DFT results

## monoclinic CaGe$_4$O$_9$ in C2, No. 5
r2SCAN results
atomic volume: 12.1 Å^3/atom

## infinite-layer LaNiO$_2$
r2SCAN results
atomic volume: 13.1 Å^3/atom

## C49 HfSi2 in Cmcm
PBEsol results
atomic volume: 15.9 Å^3/atom
measured: volume 16.23 Å³/atom (diffraction)

## AlNbO4 in I41md
r2SCAN results
atomic volume: 10.3 Å^3/atom

## rhombohedral BaPb$_2$As$_2$ in R$\bar{3}$m, No. 166
r2SCAN+rVV10 results
atomic volume: 31.6 Å^3/atom

## orthorhombic Ca$_3$Bi$_2$O in Pbam, No. 55
r2SCAN+rVV10 results
atomic volume: 26.4 Å^3/atom

## Nb2Ni7 in C2/m
r2SCAN results
atomic volume: 11.9 Å^3/atom

## monoclinic W$_{11}$Cr$_5$ in Pm, No. 6
PBEsol results
atomic volume: 14.4 Å^3/atom

## monoclinic Hg$_{16}$Cd$_{16}$O$_{31}$S in Cm, No. 8
r2SCANh results
atomic volume: 16.2 Å^3/atom

## trigonal La$_2$SbCl$_2$ in P$\bar{3}$m1, No. 164
r2SCAN+rVV10 results
atomic volume: 30.1 Å^3/atom

## triclinic Mg$_{32}$MoPt$_{16}$Sn$_{15}$ in P1, No. 1
r2SCAN results
atomic volume: 19.3 Å^3/atom

## L-SbOF
r2SCAN+rVV10 results
atomic volume: 16.1 Å^3/atom
measured: volume 16.62 Å³/atom (diffraction)